{"formula": "CuF₃", "sg": "P6/mmm, #191", "xc": "DFT (r2SCAN)", "volume [Å³ per atom]": 13.9}
{"formula": "TlTaOI₄", "sg": "C2, #5", "xc": "r2SCAN+rVV10", "magnetic moment [μB per atom]": 0.00}
{"formula": "CaNi(SeO₃)₂", "sg": "P2₁/c, #14", "xc": "r2SCAN+U", "magnetic moment [μB per atom]": 0.00}
{"formula": "Sr₂LuTaN₄", "sg": "P2/m, #10", "xc": "hybrid DFT (HSE06)", "calculated band gap [eV]": 0.54}
{"formula": "HgSiO₂", "sg": "Fd-3m, #227", "xc": "hybrid DFT (HSE06)", "volume [Å³ per atom]": 13.7}
{"formula": "beta-GaO(OH)", "sg": "Pmn2₁, #31", "xc": "r2SCAN+D4", "formation energy [eV per atom]": -1.75, "measured": "GaO(OH) (Pnma): formation enthalpy -705.1 kJ/mol, or -1.827 eV/atom (powder, from solubility measurements and heat-capacity entropy)"}
{"formula": "Gd₂Pt₂Pb", "sg": "P4/mbm, #127", "xc": "DFT (r2SCAN)", "volume [Å³ per atom]": 22.9}
{"formula": "Tm₂CO", "sg": "I4₁/amd, #141", "xc": "DFT (r2SCAN)", "density [g/cm³]": 10.65, "energy above competing phases [meV/atom]": -80, "states at Fermi level [per eV per atom]": 0.03}
{"formula": "EuPdSb", "sg": "Pnma, #62", "xc": "DFT-PBE", "magnetic moment [μB per atom]": 0.00}
{"formula": "K₂MoBr₄F₂", "sg": "I4/mmm, #139", "xc": "r2SCAN+rVV10", "magnetic moment [μB per atom]": 0.00}
{"formula": "MnGeF₆", "sg": "R-3, #148", "xc": "DFT-PBEsol", "volume [Å³ per atom]": 13.2}
{"formula": "TiFeAs", "sg": "Pnma, #62", "case": "double counting: fixed, kelvin: 600", "xc": "PBEsol+DMFT at 600 K with a fixed double counting, paramagnetic", "paramagnet's gap by DMFT [eV]": 0.0, "mass enhancement by DMFT": 2.6, "electronic heat capacity coefficient γ by DMFT, per formula unit [mJ/(mol K²)]": 35.2, "paramagnet's largest lasting local moment along one axis by DMFT [μB]": 1.3, "largest instantaneous local moment along one axis by DMFT [μB]": 2.05}
{"formula": "LiZnCrF₆", "sg": "P312, #149", "xc": "r2SCAN+U", "magnetic moment [μB per atom]": 0.33}
{"formula": "NaAg₂AlF₆", "sg": "R-3, #148", "xc": "DFT (r2SCAN)", "formation energy [eV per atom]": -2.65}
{"formula": "Ba₂CuIrO₆", "sg": "I4/mmm, #139", "xc": "DFT (r2SCAN)", "density [g/cm³]": 7.84, "energy above competing phases [meV/atom]": 12, "cohesive energy [eV/atom]": 5.01, "states at Fermi level [per eV per atom]": 0.12}
{"formula": "LiPrSn", "sg": "P6₃mc, #186", "xc": "hybrid DFT (HSE06)", "remark": "4f levels left out", "calculated band gap [eV]": 0.00}